PBEsol gives rhombohedral I6Rb3Y (R-3) a frequency of the lowest Γ-point optical mode (negative values denote imaginary frequencies) of 29.47 cm⁻¹, an average high-frequency dielectric constant of 3.187, an orientationally averaged refractive index in the long-wavelength limit of 1.785 and a ne − no of 0.037.
r²SCAN predicts that tetragonal Mg2PbSe4Zn (I-42m) has an orientationally averaged effective hole mass (harmonic average) of 0.756 m₀.
PBEsol predicts that AlN (F-43m) (-1% biaxial strain in the (001) plane) has an average volume per atom of 10.4 A^3/atom. In the lab, unstrained AlN (P63mc) shows a volume of 10.43 Å³/atom (diffraction).
r²SCAN+D3(BJ) predicts that orthorhombic BIn3P4 (Pmm2) (remark: doubtful: it includes the strain energy of another functional's geometry) has an enthalpy of formation of -0.19 eV atom⁻¹.
PET-OMAD-S (machine-learned potential) gives rhombohedral InLuS2 (R3m) a frequency of the lowest Γ-point optical mode (negative values denote imaginary frequencies) of 49.53 cm⁻¹.
HSE06 predicts that trigonal Al2PdPt3Zr2 (P3m1) (using the Zr2PdNi3Al2 cell parameters) has a theoretical band gap of 0.00 eV.
r²SCAN gives tetragonal CuLaTe2 (P-421m) a crystallographic density Dx of 5.851 g/cm³, an average distance from each atom to its closest neighbor of 2.857 Å, a lattice parameter a of 7.138 Å, a cell length c of 5.099 Å and an average distance from the La site to its 10 nearest neighbors of 3.463 Å.
HSE06 gives Ta3Nb3As3Sb2P (C2) (-2.25% biaxial strain in the (001) plane) a strain energy Es of 24.65 meV per atom and an average in-plane stress (tensile positive) of -10.12 GPa.
mBEEF gives orthorhombic H2INaS (Pmma) an average volume per atom of 24.9 A^3/atom.
PET-OMat-S (machine-learned potential) gives orthorhombic Ir5Mo (Cmmm) (P = 8 GPa) an average volume per atom of 14.3 A^3/atom.
r²SCAN gives trigonal ordered Cd0.25Zn0.75S0.25Se0.75 (P3m1) (using the MgZn3SSe3 cell parameters) a static relative permittivity of 9.1.
PBEsol predicts that cubic Pd3V (Pm-3m) (+2.25% [111] uniaxial strain, lateral dimensions fixed) (remark: not the ground state; doubtful) has a strain energy Es of 8.036 meV per atom.